Relaxed structures from a DFT study of interstitial Co in CaF2 (Fm-3m)

They can include metastable forms and reference structures, such as a clean host or a free molecule. Learned potentials proposed many of the starting structures, and made any amorphous part.

A periodic cell (Ca20CoF40, charge +5), relaxed in r2SCAN:
61
Lattice="-2.7192 5.4383 8.1575 8.1575 5.4383 2.7192 -8.1575 5.4383 -2.7192" pbc="T T T"
F -6.732 6.778 -1.289
Ca -5.345 5.381 -0.105
Ca -2.702 2.719 -0.007
Ca -2.703 8.157 -0.008
Ca -0.062 5.379 0.093
F -4.067 4.081 1.282
F -4.177 6.785 1.309
F 1.326 6.778 1.275
F -4.177 9.528 1.308
F 1.327 9.536 1.276
F 1.425 4.097 1.431
F -1.415 6.794 1.357
F -1.414 9.519 1.357
F -1.388 4.089 1.467
F -7.013 7.023 1.591
F -7.015 9.289 1.595
Ca 0.033 2.718 2.444
Ca -2.8 5.495 2.635
Ca 2.813 5.496 2.614
Ca -2.801 10.818 2.634
Co -8.14 8.157 2.714
Ca -5.153 8.158 2.73
Ca -0.063 8.156 2.652
Ca 8.096 5.495 2.811
F -9.268 9.29 3.838
F -7.016 9.291 3.847
F 1.375 6.771 3.982
F 4.091 6.795 4.001
F 1.375 9.539 3.983
F -3.986 12.216 4.021
F -4.138 6.777 4.122
F -1.432 6.775 4.073
F -4.137 9.536 4.122
F -1.432 9.539 4.071
F 6.77 6.785 4.185
F -1.11 3.85 4.305
F -1.109 12.461 4.302
Ca 0.016 5.772 5.433
Ca 2.795 8.156 5.35
Ca 0.016 10.542 5.432
Ca -2.973 13.594 5.415
Ca -2.762 8.157 5.513
Ca -5.323 10.934 5.51
F -1.109 12.463 6.554
F 1.143 12.463 6.564
F -6.736 9.529 6.68
F 4.173 9.536 6.741
F 1.466 6.775 6.792
F 1.465 9.538 6.791
F -6.712 12.232 6.787
F -3.948 12.223 6.837
F -4.057 6.794 6.862
F -1.343 6.775 6.88
F -4.058 9.518 6.862
F -1.344 9.541 6.881
Ca 0.096 8.157 8.211
Ca 2.834 10.818 8.229
Ca 0.001 13.595 8.423
F 1.422 12.223 9.398
F 1.446 9.519 9.506
F 4.208 9.528 9.554

A periodic cell (Ca20CoF40, charge +5, atomic moments summing to 1.9 μB), relaxed in r2SCAN:
61
Lattice="-2.7192 5.4383 8.1575 8.1575 5.4383 2.7192 -8.1575 5.4383 -2.7192" pbc="T T T"
F -3.995 4.131 -1.304
F -6.765 6.776 -1.305
Ca -5.384 5.445 -0.058
Ca -2.701 2.719 -0.006
Ca -2.703 8.157 -0.006
Ca -0.023 10.869 0.045
Ca -0.062 5.366 0.111
F 1.388 6.79 1.202
F -4.093 4.12 1.319
F -1.377 9.497 1.345
F 1.359 9.538 1.291
F -4.16 9.579 1.297
F -4.207 6.847 1.353
F -1.413 6.781 1.364
F -1.433 4.085 1.467
F 1.366 4.087 1.506
F -7.241 6.994 1.586
F -7.031 9.277 1.762
Ca -0.073 2.63 2.442
Ca 2.817 5.51 2.595
Ca -0.006 8.095 2.615
Ca -2.757 10.851 2.632
Ca -2.818 5.514 2.661
Co -8.145 8.152 2.709
Ca -5.125 8.289 2.814
F -6.986 7.276 3.841
F -9.041 9.314 3.834
F 6.748 6.745 4.014
F 1.42 6.77 3.98
F 4.073 6.843 4.01
F -1.395 9.304 4.018
F 1.353 9.554 3.973
F -1.46 12.087 4.032
F -4.186 12.182 3.967
F -1.361 6.607 4.097
F -4.126 6.795 4.127
F -6.662 9.667 4.115
F -3.936 9.569 4.178
F -1.144 3.599 4.299
Ca -0.12 10.546 5.339
Ca -3.003 13.464 5.332
Ca 2.741 8.229 5.361
Ca 0.154 5.766 5.528
Ca -2.708 8.081 5.506
Ca -5.367 10.904 5.513
F -1.099 12.471 6.385
F 4.158 9.519 6.737
F -4.032 6.755 6.826
F 1.426 7.011 6.847
F 1.396 9.706 6.768
F -6.747 12.255 6.801
F -1.32 6.758 6.892
F -4.039 9.472 6.853
F -1.386 9.541 6.885
F -3.966 12.174 6.851
Ca 0.039 8.218 8.248
Ca 2.852 10.799 8.205
Ca 0.109 13.685 8.421
F 1.469 12.23 9.398
F 1.446 9.531 9.501
F 4.239 9.466 9.512

A periodic cell (Ca20CoF40, charge +3, atomic moments summing to 3.9 μB), relaxed in r2SCAN:
61
Lattice="-2.7192 5.4383 8.1575 8.1575 5.4383 2.7192 -8.1575 5.4383 -2.7192" pbc="T T T"
F -6.8 6.825 -1.449
F -4.128 4.064 -1.316
F -4.108 6.792 -1.265
Ca -2.784 2.714 0.05
Ca -5.495 5.413 0.002
Ca 0.04 5.418 0.087
Ca -2.802 8.108 0.107
Ca -0.109 10.93 0.214
F -6.823 6.775 1.342
F -1.427 9.486 1.329
F 1.304 9.529 1.306
F -1.324 4.027 1.398
F -4.137 4.061 1.386
F 1.402 4.082 1.414
F 4.177 4.085 1.447
F -1.358 6.801 1.4
F 1.336 6.811 1.396
F 4.001 6.821 1.406
F -4.15 9.499 1.398
F -4.14 6.791 1.476
Ca -2.719 5.395 2.452
Ca 0.023 2.665 2.708
Ca -5.525 8.177 2.693
Ca 0.006 8.164 2.716
Ca -2.785 10.818 2.728
Ca 2.705 5.459 2.758
F -9.594 9.52 3.855
F 1.298 4.056 4.077
F 1.346 6.824 4.102
F 4.049 6.785 4.13
F -4.164 9.421 4.116
F -1.4 9.427 4.097
F -6.833 9.504 4.141
F 1.34 9.487 4.081
F -4.16 12.152 4.112
F -1.349 12.151 4.084
F -1.47 4.091 4.188
F -1.419 6.52 4.157
F 6.73 6.799 4.169
F -3.788 6.503 4.407
Co -2.574 5.237 5.305
Ca 0.046 10.816 5.44
Ca 0.275 5.445 5.473
Ca 2.705 8.144 5.451
Ca -2.801 8.359 5.545
Ca -5.516 10.861 5.534
Ca -2.722 13.212 5.461
F -1.694 6.496 6.527
F 1.444 9.528 6.841
F -1.314 12.146 6.844
F 1.409 12.258 6.797
F 1.283 6.84 6.884
F -4.154 6.859 6.875
F -1.311 9.419 6.861
F 4.307 9.519 6.881
F -4.106 9.611 6.882
F -4.122 12.29 6.895
Ca 2.526 10.954 8.249
Ca -0.022 13.583 8.203
Ca 0.08 8.227 8.277
F 4.332 9.788 9.272

A periodic cell (Ca20CoF40, charge +2, atomic moments summing to 3 μB), relaxed in r2SCAN with forces of up to 0.13 eV/Å left:
61
Lattice="-2.7192 5.4383 8.1575 8.1575 5.4383 2.7192 -8.1575 5.4383 -2.7192" pbc="T T T"
F -6.804 6.839 -1.36
Ca -0.181 5.448 -0.058
Ca -0.019 0.017 -0.004
Ca -2.709 2.738 -0.02
Ca -5.402 5.463 -0.009
Ca -2.718 8.178 -0.027
F 1.509 4.242 1.17
F 1.47 6.745 1.234
F -4.052 4.096 1.322
F -1.322 4.077 1.331
F -6.778 6.821 1.339
F -4.065 6.82 1.327
F -1.343 6.818 1.318
F -4.071 9.517 1.329
F -1.357 9.522 1.321
F 1.361 9.557 1.355
Ca -0.023 2.724 2.696
Ca -2.711 5.46 2.677
Ca -5.422 8.166 2.694
Ca 0.002 8.166 2.671
Ca -2.711 10.881 2.683
Ca 2.722 5.447 2.881
F -1.378 4.095 4.036
F 1.336 4.067 4.018
F -4.067 6.827 4.035
F -1.358 6.819 4.03
F 1.347 6.822 4.033
F 4.096 6.824 4.024
F -9.543 9.51 4.031
F -4.067 9.529 4.039
F -1.352 9.515 4.023
F -6.788 9.562 4.007
F -4.067 12.257 4.018
F 6.796 6.808 4.063
F 1.395 9.511 4.065
F -1.371 12.262 4.074
Ca 0.002 10.881 5.218
Ca -0.027 5.457 5.37
Ca -2.702 8.184 5.392
Ca 2.75 8.168 5.383
Ca -5.405 10.903 5.368
Ca -2.727 13.619 5.378
F 1.375 6.844 6.723
F -4.088 9.522 6.739
F 4.053 9.522 6.747
F -4.052 12.276 6.733
F -4.076 6.841 6.792
F -1.382 6.781 6.756
F -6.763 9.541 6.773
F -1.306 9.584 6.81
F -6.766 12.253 6.76
F 1.221 9.687 6.911
F -1.209 12.1 6.898
F 1.293 12.191 6.866
Ca -0.004 7.983 8.112
Co 0.029 10.917 8.142
Ca 2.93 10.905 8.133
Ca 0.014 13.829 8.125
F 1.29 9.63 9.415
F 1.257 12.143 9.374
F 4.082 9.521 9.498

A periodic cell (Ca20CoF40, atomic moments summing to 2.6 μB), relaxed in r2SCAN with forces of up to 0.16 eV/Å left:
61
Lattice="-2.7192 5.4383 8.1575 8.1575 5.4383 2.7192 -8.1575 5.4383 -2.7192" pbc="T T T"
F -6.773 6.832 -1.387
F -4.039 4.094 -1.328
Ca -2.682 2.752 0.004
Ca -5.404 5.51 -0.026
Ca -2.66 8.172 -0.042
F 1.391 4.092 1.312
F -4.024 4.199 1.342
F -6.755 6.822 1.348
F -1.314 6.821 1.344
F 1.395 6.816 1.336
F -4.04 6.867 1.336
F -3.944 9.523 1.254
F -1.289 9.525 1.338
F -1.33 4.104 1.36
F 1.408 9.555 1.35
Ca 0 2.716 2.677
Ca 2.745 5.429 2.664
Ca -2.679 5.509 2.706
Ca 0.037 8.189 2.69
Ca -5.399 8.252 2.706
Ca -2.627 10.845 2.731
F 1.288 4.022 3.966
F 1.32 6.838 4.007
F 1.392 9.587 4.041
F -1.374 4.095 4.058
F -4.049 6.825 4.065
F -1.336 6.825 4.069
F 6.803 6.79 4.059
F 4.077 6.956 4.091
F -9.507 9.525 4.077
F -1.271 9.533 4.078
F -3.986 12.275 4.128
F -1.316 12.26 4.066
F -6.845 9.547 4.161
F -3.935 9.459 4.183
Ca -0.027 5.416 5.4
Ca 2.756 8.425 5.422
Ca 0.033 10.947 5.431
Ca -2.682 13.627 5.443
Co 2.745 5.785 5.454
Ca -2.643 8.151 5.462
Ca -5.377 10.854 5.501
F -4.025 6.829 6.804
F -1.288 6.794 6.8
F 1.431 6.95 6.753
F -4.027 9.527 6.837
F -1.312 9.544 6.778
F 1.383 9.635 6.792
F 4.119 9.585 6.81
F -4.03 12.248 6.803
F -6.76 12.257 6.757
F -1.327 12.263 6.791
F 1.397 12.31 6.792
Ca -2.681 5.453 8.145
Ca 0.037 8.198 8.134
Ca -2.675 10.895 8.152
Ca 2.762 10.949 8.161
Ca 0.026 13.612 8.175
F 1.399 9.532 9.468
F 4.109 9.552 9.502
F 1.402 12.255 9.528

A periodic cell (Ca20CoF40, atomic moments summing to 2.6 μB), relaxed in r2SCAN with forces of up to 0.13 eV/Å left:
61
Lattice="-2.7192 5.4383 8.1575 8.1575 5.4383 2.7192 -8.1575 5.4383 -2.7192" pbc="T T T"
F -6.838 6.783 -1.371
Ca -5.493 5.395 -0.054
Ca -2.774 2.668 -0.024
Ca -0.025 5.427 0
Ca -2.765 8.145 0
F -4.136 3.989 1.316
F -1.395 4.001 1.333
F -4.196 6.671 1.253
F -6.86 6.778 1.338
F 1.327 6.802 1.329
F 1.352 9.5 1.312
F -4.228 9.552 1.27
F -1.297 9.554 1.278
F 1.315 4.058 1.357
F -1.372 6.677 1.372
Ca -0.049 2.685 2.701
Ca -2.795 5.256 2.655
Ca 2.655 5.438 2.678
Ca -5.531 8.152 2.667
Ca 0.028 8.176 2.699
Ca -2.754 10.849 2.698
Co -2.755 7.963 2.895
F -4.118 6.692 4.049
F 6.758 6.768 4.049
F -9.551 9.495 4.05
F -1.415 4.075 4.063
F 1.27 4.066 4.055
F -1.381 6.824 4.149
F 1.312 6.773 4.056
F 4.037 6.766 4.061
F -6.836 9.507 4.055
F 1.356 9.501 4.067
F -4.121 12.19 4.071
F -1.41 12.249 4.06
F -4.137 9.484 4.167
F -1.31 9.596 4.154
Ca -0.043 5.417 5.434
Ca 2.669 8.1 5.425
Ca -5.479 10.866 5.443
Ca -0.008 10.89 5.448
Ca -2.76 13.562 5.431
Ca -2.731 8.187 5.584
F -4.118 6.781 6.774
F -1.377 6.79 6.82
F 1.319 6.773 6.779
F 4.021 9.438 6.776
F -6.826 9.484 6.767
F -4.12 9.514 6.839
F -1.368 9.521 6.843
F 1.328 9.495 6.778
F -6.833 12.218 6.761
F -4.111 12.224 6.808
F -1.387 12.222 6.786
F 1.346 12.229 6.792
Ca 2.683 10.832 8.145
Ca -0.026 13.58 8.126
Ca -0.015 8.141 8.163
F 1.323 9.499 9.492
F 4.042 9.499 9.484
F 1.321 12.207 9.487
Ca 5.421 10.866 10.836

A periodic cell (Ca20CoF40, charge -1, atomic moments summing to 1.8 μB), relaxed in r2SCAN with forces of up to 0.11 eV/Å left:
61
Lattice="-2.7192 5.4383 8.1575 8.1575 5.4383 2.7192 -8.1575 5.4383 -2.7192" pbc="T T T"
F -6.899 6.679 -1.415
F -4.243 6.77 -1.383
Ca -2.73 2.66 -0.058
Ca -5.442 5.397 -0.021
Ca -3 8.347 0.034
F -4.083 4.039 1.319
F -1.328 3.998 1.325
F -6.833 6.736 1.325
F 1.427 3.851 1.413
F 1.338 6.58 1.371
F -4.18 6.819 1.357
F -1.518 6.765 1.38
F 1.414 9.511 1.415
F -4.244 9.585 1.442
F -1.546 9.556 1.389
Ca -0.051 8.107 2.53
Ca -0.048 2.608 2.699
Ca -2.75 5.372 2.661
Ca 2.669 5.427 2.728
Ca -5.52 8.122 2.738
Ca -2.773 10.88 2.762
F -9.44 9.549 3.925
F -1.392 4.029 3.998
F 1.295 4.021 4.045
F -4.105 6.738 4.023
F -1.363 6.737 4.007
F 6.741 6.741 4.05
F 1.329 6.788 4.029
F 4.051 6.783 4.05
F -6.847 9.446 4.05
F -1.371 9.445 4.015
F 1.356 9.443 4.036
F -4.098 9.449 4.067
F -4.116 12.214 4.056
F -1.387 12.187 4.072
Ca -0.003 5.41 5.359
Ca -2.73 8.037 5.364
Ca 2.706 8.116 5.412
Ca -5.474 10.786 5.423
Ca 0.012 10.769 5.354
Ca -2.721 13.596 5.478
F -1.399 6.698 6.75
F 1.35 6.725 6.738
F -4.029 9.29 6.75
F -1.279 9.314 6.69
F 4.057 9.482 6.744
F -1.233 12.015 6.726
F -4.108 6.709 6.758
F 1.352 9.444 6.762
F -6.817 9.453 6.765
F 1.339 12.183 6.751
Co -4.032 12.229 7.426
Ca -0.013 8.006 8.096
Ca -2.49 10.513 8.132
Ca 2.654 10.866 8.094
Ca -0.169 13.531 8.11
F -2.695 13.611 8.055
Ca -2.772 16.116 8.106
F 3.909 9.584 9.415
F 1.232 9.555 9.45
F 1.297 12.217 9.482

A periodic cell (Ca20CoF40, charge -1, atomic moments summing to 1.8 μB), relaxed in r2SCAN with forces of up to 0.13 eV/Å left:
61
Lattice="-2.7192 5.4383 8.1575 8.1575 5.4383 2.7192 -8.1575 5.4383 -2.7192" pbc="T T T"
F -6.836 6.819 -1.411
Ca -2.741 2.766 -0.062
Ca -5.527 5.4 -0.085
Ca -2.764 8.105 -0.036
F -4.316 9.448 1.11
F -4.227 6.658 1.198
F -1.281 6.698 1.182
F -1.27 9.571 1.168
F -4.114 4.058 1.291
F -1.392 4.099 1.311
F 1.327 4.089 1.295
F -6.86 6.803 1.296
F 1.337 6.801 1.28
F 1.335 9.507 1.281
Ca 2.651 5.471 2.631
Co -2.808 8.845 2.617
Ca -0.02 2.792 2.675
Ca -2.753 5.631 2.669
Ca -5.457 8.107 2.666
Ca -0.091 8.132 2.655
Ca -2.706 11.243 2.71
F -1.421 4.126 4.022
F 1.282 4.102 4.035
F 1.357 6.812 4.019
F 4.034 6.823 3.989
F 6.825 6.886 4.001
F -9.553 9.53 4.027
F -6.86 9.508 4.046
F 1.318 9.524 4.017
F -4.227 6.703 4.146
F -1.27 6.729 4.138
F -4.251 9.567 4.142
F -1.309 9.644 4.116
F -4.159 12.32 4.064
F -1.339 12.366 4.101
Ca -2.754 8.135 5.329
Ca 0.004 5.42 5.413
Ca 2.673 8.204 5.365
Ca -5.512 10.907 5.413
Ca -0.003 10.916 5.416
Ca -2.771 13.672 5.398
F 1.328 6.816 6.739
F -6.836 9.521 6.74
F -1.374 9.512 6.743
F 1.319 9.522 6.734
F 4.03 9.536 6.726
F -6.868 12.235 6.719
F -4.111 12.239 6.708
F -1.405 12.257 6.744
F -4.116 6.809 6.77
F -1.374 6.809 6.757
F -4.11 9.524 6.751
F 1.298 12.236 6.775
Ca -2.721 5.482 8.069
Ca -0.041 8.163 8.097
Ca -2.728 10.845 8.052
Ca 2.654 10.849 8.143
Ca -0.042 13.601 8.105
F 1.304 9.514 9.419
F 4.032 9.533 9.448
F 1.325 12.258 9.469

A periodic cell (Ca20CoF40, charge -2, atomic moments summing to 0.9 μB), relaxed in r2SCAN with forces of up to 0.12 eV/Å left:
61
Lattice="-2.7192 5.4383 8.1575 8.1575 5.4383 2.7192 -8.1575 5.4383 -2.7192" pbc="T T T"
F -3.987 4.061 -1.284
F -7.045 6.851 -1.308
Co -4.097 7.77 -1.197
Ca -5.412 5.548 -0.164
Ca -2.685 2.779 0.038
Ca -2.406 8.202 0.254
F 1.399 4.099 1.336
F 1.446 6.821 1.348
F -1.314 4.135 1.393
F -4.045 4.178 1.387
F -6.738 6.846 1.38
F 4.106 6.901 1.369
F 1.352 9.431 1.428
F -3.988 9.619 1.423
F 4.18 4.342 1.457
F -1.172 6.768 1.478
F -1.214 9.685 1.502
F -3.9 6.892 1.594
Ca 2.752 5.484 2.732
Ca -5.366 8.203 2.699
Ca 0.03 2.783 2.753
Ca -2.663 5.469 2.776
Ca 0.068 8.193 2.804
Ca -2.705 10.967 2.767
F 1.382 6.826 4.035
F -9.537 9.426 4.008
F -6.698 9.479 4.005
F -1.335 4.11 4.103
F 1.386 4.137 4.082
F -1.334 6.856 4.084
F 4.064 6.88 4.099
F -4.063 9.603 4.09
F -1.342 9.571 4.113
F 1.391 9.582 4.106
F -4.062 12.304 4.091
F -1.318 12.286 4.131
F -4.056 6.834 4.171
F 6.714 6.906 4.161
Ca -2.786 8.256 5.422
Ca 2.757 8.263 5.436
Ca -10.725 10.872 5.428
F -8.162 10.99 5.423
Ca 0.014 5.434 5.537
Ca 0.065 10.935 5.46
Ca -5.606 11.047 5.485
Ca -2.728 13.595 5.464
F 1.409 6.889 6.54
F -1.551 6.797 6.591
F -1.38 9.572 6.732
F -4.066 9.58 6.825
F 1.356 9.584 6.813
F 4.119 9.573 6.831
F -1.237 12.255 6.824
F 1.436 12.277 6.81
F -4.09 6.842 6.881
F -3.863 12.256 6.87
Ca -0.16 7.994 7.94
Ca -2.628 10.892 8.17
Ca 2.75 10.918 8.207
Ca 0.065 13.729 8.165
F 4.167 9.581 9.574

A periodic cell (Ca20CoF40, charge -3), relaxed in r2SCAN with forces of up to 0.15 eV/Å left:
61
Lattice="-2.7192 5.4383 8.1575 8.1575 5.4383 2.7192 -8.1575 5.4383 -2.7192" pbc="T T T"
F -4.007 4.005 -1.301
F -7.039 6.877 -1.33
Co -3.947 7.694 -1.174
Ca -5.3 5.64 -0.197
Ca -2.692 2.785 0.038
Ca -2.417 8.162 0.244
F 1.447 6.834 1.343
F -1.333 4.115 1.401
F 1.316 4.121 1.371
F -4.041 4.165 1.401
F -6.756 6.848 1.376
F 4.118 6.89 1.376
F 1.351 9.444 1.436
F -3.993 9.648 1.387
F -1.156 6.748 1.504
F -1.213 9.678 1.51
F -3.929 6.891 1.658
Ca 2.731 5.461 2.72
Ca -5.374 8.217 2.698
Ca 0.027 2.787 2.764
Ca -2.657 5.463 2.776
Ca 0.077 8.194 2.805
Ca -2.708 10.953 2.757
F 1.381 6.811 4.037
F -9.568 9.402 3.991
F -6.686 9.488 4.006
F -4.019 9.551 4.045
F -1.33 4.119 4.108
F 1.37 4.14 4.105
F -1.332 6.863 4.101
F 4.064 6.874 4.087
F -1.331 9.583 4.122
F 1.379 9.557 4.112
F -4.066 12.282 4.072
F -1.33 12.287 4.13
F -4.038 6.813 4.207
F 6.72 6.898 4.171
Ca -2.778 8.257 5.437
Ca 2.759 8.257 5.423
Ca -10.714 10.87 5.434
F -8.216 10.922 5.353
Ca -2.754 13.606 5.434
Ca 0.08 10.939 5.457
Ca 0.006 5.441 5.574
Ca -5.652 11.117 5.584
F -1.532 6.843 6.629
F 1.383 6.916 6.55
F -1.361 9.587 6.748
F -4.05 9.57 6.829
F 1.391 9.606 6.752
F 4.126 9.565 6.819
F -1.21 12.252 6.823
F 1.453 12.287 6.806
F -4.089 6.844 6.898
F -3.792 12.258 6.85
Ca -0.104 8.041 8.032
Ca -2.633 10.892 8.176
Ca 2.741 10.897 8.204
Ca 0.067 13.74 8.165
F 1.243 9.789 9.408
F 4.151 9.609 9.584

A periodic cell (Ca20CoF40, charge -3, atomic moments summing to 1.4 μB), relaxed in r2SCAN with forces of up to 0.23 eV/Å left:
61
Lattice="-2.7192 5.4383 8.1575 8.1575 5.4383 2.7192 -8.1575 5.4383 -2.7192" pbc="T T T"
F -3.985 4.065 -1.274
F -7.102 6.772 -1.334
Co -4.386 7.93 -0.801
Ca -5.425 5.562 -0.174
Ca -2.678 2.78 0.049
Ca -2.394 8.13 0.192
F 1.241 4.142 1.336
F 1.476 6.823 1.329
F -1.344 4.101 1.41
F -4.04 4.198 1.393
F -6.794 6.785 1.442
F 4.151 6.915 1.389
F 1.356 9.426 1.385
F -3.906 9.735 1.407
F -1.129 6.73 1.478
F -1.21 9.636 1.49
F -3.769 6.898 1.702
Ca -5.334 8.228 2.573
Ca 2.736 5.417 2.718
Ca 0.113 2.778 2.776
Ca -2.611 5.428 2.814
Ca 0.089 8.17 2.784
Ca -2.669 10.97 2.787
F 1.407 6.831 4.038
F -9.561 9.431 4.03
F -6.655 9.471 4.014
F -4.015 9.56 4.047
F 1.4 9.565 4.049
F -1.306 4.087 4.145
F -1.303 6.843 4.111
F 4.083 6.899 4.093
F -1.31 9.557 4.117
F -4.062 12.285 4.095
F -1.316 12.285 4.135
F 1.328 4.208 4.154
F -4.033 6.805 4.201
F 6.724 6.88 4.152
Ca -2.775 8.248 5.419
Ca 2.783 8.256 5.392
Ca -10.787 10.855 5.407
F -8.106 10.988 5.394
Ca -2.725 13.593 5.446
Ca 0.062 10.912 5.469
Ca 0.021 5.45 5.596
Ca -5.654 11.13 5.56
F -1.527 6.833 6.65
F 1.433 6.915 6.568
F 1.427 9.58 6.683
F 4.147 9.546 6.825
F -4.053 9.568 6.821
F -1.355 9.566 6.752
F -3.867 12.237 6.835
F -1.248 12.265 6.809
F 1.43 12.28 6.815
F -4.084 6.836 6.876
Ca -0.079 8.033 8.02
Ca -2.638 10.895 8.148
Ca 2.74 10.914 8.162
Ca 0.102 13.717 8.164
F 1.107 9.869 9.21
F 4.101 9.582 9.556

A periodic cell (Ca20CoF40, charge -2, atomic moments summing to 1 μB), relaxed in r2SCAN with forces of up to 0.10 eV/Å left:
61
Lattice="-2.7192 5.4383 8.1575 8.1575 5.4383 2.7192 -8.1575 5.4383 -2.7192" pbc="T T T"
F -6.925 6.689 -1.4
F -4.299 6.777 -1.38
Ca -2.74 2.667 -0.064
Ca -5.437 5.406 -0.012
Ca -2.931 8.227 0.012
F -4.101 4.02 1.326
F -1.357 4.011 1.331
F -6.855 6.746 1.322
F 1.398 3.879 1.388
F 1.356 6.583 1.393
F -4.222 6.773 1.383
F -4.223 9.546 1.418
F 1.439 9.532 1.425
F -1.515 9.594 1.378
F -1.599 6.877 1.546
Ca -0.036 8.112 2.525
Ca -0.058 2.629 2.682
Ca -2.751 5.367 2.675
Ca 2.68 5.386 2.704
Ca -5.501 8.124 2.737
Ca -2.777 10.857 2.724
F -9.464 9.527 3.926
F -4.135 12.204 3.92
F -1.383 4.025 3.993
F 1.305 4.015 4.048
F -4.089 6.735 4.042
F 1.336 6.765 4.033
F 4.036 6.769 3.99
F 6.724 6.768 4.046
F -1.366 9.435 4.004
F 1.347 9.449 4.037
F -1.391 12.167 4.043
F -1.346 6.721 4.086
F -6.841 9.441 4.057
F -4.091 9.446 4.063
Ca 0 5.392 5.383
Ca -2.719 8.039 5.371
Ca 2.683 8.103 5.392
Ca -0.003 10.781 5.354
Ca -5.41 10.847 5.474
Ca -2.776 13.527 5.451
F -4.046 9.24 6.736
F -1.289 9.333 6.677
F 4.032 9.476 6.728
F -1.164 12.063 6.734
F 1.384 12.166 6.737
F -4.105 6.701 6.765
F -1.396 6.698 6.785
F 1.333 6.734 6.75
F 1.339 9.445 6.752
F -6.817 9.46 6.767
Co -3.957 12.277 7.377
Ca -0.033 8.041 8.106
Ca -2.581 10.589 8.072
Ca 2.665 10.843 8.103
Ca -0.159 13.541 8.121
Ca -2.766 16.112 8.108
F -2.674 13.606 8.161
F 3.961 9.603 9.411
F 1.26 9.534 9.452
F 1.306 12.211 9.454

A periodic cell (Ca20CoF40, charge -1, atomic moments summing to 2 μB), relaxed in r2SCAN with forces of up to 0.15 eV/Å left:
61
Lattice="-2.7192 5.4383 8.1575 8.1575 5.4383 2.7192 -8.1575 5.4383 -2.7192" pbc="T T T"
F -6.8 6.802 -1.421
Ca -5.396 5.389 -0.07
Ca -2.722 2.718 -0.019
Ca -0.05 5.39 0.032
Ca -2.723 8.157 -0.019
F -6.659 6.669 1.19
F -4.084 4.07 1.336
F -1.399 4.068 1.339
F 1.357 4.074 1.295
F -4.047 6.801 1.315
F -1.357 6.803 1.349
F -4.046 9.513 1.316
F -1.356 9.511 1.35
F 1.356 6.801 1.385
F 1.355 9.512 1.382
Ca 2.763 5.485 2.649
Ca 0.01 2.718 2.696
Ca -2.754 5.465 2.681
Co -8.161 8.157 2.7
Ca -5.431 8.156 2.678
Ca 0.004 8.156 2.716
Ca -2.753 10.849 2.681
Ca 8.109 5.486 2.751
F 1.503 4.197 3.905
F -1.456 4.19 3.976
F -1.366 6.819 4.05
F -1.366 9.494 4.049
F -1.456 12.123 3.977
F -4.062 6.795 4.066
F 1.363 6.822 4.075
F 4.073 6.806 4.056
F 6.759 6.808 4.057
F -4.061 9.519 4.066
F 1.363 9.484 4.074
F -6.708 9.629 4.141
F -4.102 12.232 4.054
F -9.662 9.644 4.21
Ca -0.005 5.455 5.42
Ca -2.716 8.157 5.414
Ca 2.711 8.156 5.425
Ca -5.411 10.903 5.438
Ca -0.002 10.859 5.418
Ca -2.732 13.596 5.441
F -4.078 6.805 6.783
F -1.369 6.829 6.763
F 1.36 6.819 6.789
F -6.764 9.506 6.781
F -4.079 9.507 6.783
F -1.37 9.492 6.763
F 1.36 9.494 6.788
F 4.055 9.519 6.773
F -6.809 12.241 6.768
F -4.119 12.239 6.803
F -1.511 12.117 6.933
F 1.45 12.123 6.861
Ca -0.011 8.157 8.121
Ca -0.016 13.595 8.142
Ca 2.747 10.848 8.157
F 1.35 9.511 9.488
F 4.04 9.512 9.523
F 1.394 12.246 9.499
